Simulation summary

## GeSi3C6 (Cm), at 5 GPa
DFT (PBEsol) results
min. optical phonon freq. at Γ (imag. as negative): 147.3 cm⁻¹

## Sn4SSe2Te (P2/m), lattice parameters set to Pb4SSe2Te values
DFT (PBEsol) results
remark: without LO-TO splitting
top zone-centre optical mode: 141 cm⁻¹

## In3Al2NSb4 (R3m)
HSE06 hybrid DFT results
D(E) averaged from about 0.2 eV below to about 0.2 eV above EF: 0.098 states/eV per atom

## Hf3SnO8 (I-42m)
r2SCAN+D3(BJ)-ATM results
total (electronic + ionic) dielectric constant: 90.4
experiment: Hf3SnO8 (alloy, Pbcn): static permittivity = 13 (dielectric measurement)

## SrTe (P6_3/mmc), uniaxial strain ε = -2.4% along [11-20]
G0W0+BSE results
589 nm refractive index with excitonic contributions included: 2.567
experiment: unstrained SrTe (Fm-3m): refractive index = 2.408 (at 589 nm)

## ZrMoTiTe6 (R3)
vdW-DF-cx results
calculated bandgap energy: 0.00 eV

## HfZrRu2As2 (P-4m2)
DFT (PBEsol) results
remark: without LO-TO splitting
top zone-centre optical mode: 221 cm⁻¹

## tetragonal FeSi2, uniaxial strain ε = -1% along [001]
DFT-LDA results
remark: without LO-TO splitting
top zone-centre optical mode: 579 cm⁻¹

## Ba3S2Se (P-3m1)
HSE06 hybrid DFT results
calculated bandgap energy: 2.97 eV

## Hf2MnVPt4 (Cmmm)
r2SCAN meta-GGA results
calculated bandgap energy: 0.00 eV

## HfZrAg2Cu2Al2 (P-4m2)
DFT (PBEsol) results
D(E) averaged from about 0.2 eV below to about 0.2 eV above EF: 0.345 states/eV per atom

## TiNbCr4 (F-43m)
SevenNet-0 (machine-learned potential) results
E_form: -0.19 eV per atom

## 21R-SiC (R3m), +1.2% uniaxial strain along [1-100]
DSH results
calculated direct band gap: 4.173 eV
experiment: unstrained SiC (cubic, F-43m): smallest direct gap = 6.0 eV (300 K)

## KBa2TaO5 (Immm)
r2SCAN meta-GGA results
remark: without LO-TO splitting
top zone-centre optical mode: 685 cm⁻¹

## Cd2Hg4Se3S3 (P1)
r2SCAN meta-GGA results
lattice parameter a: 6.976 Å
b-axis length: 7.391 Å
lattice parameter c: 7.392 Å
crystal density: 6.841 g/cm^3
nearest-neighbor distance averaged over all atoms: 2.581 Å

## Ag7Sn (Fm-3m)
N12 results
D(E) averaged from about 0.2 eV below to about 0.2 eV above EF: 0.250 states/eV per atom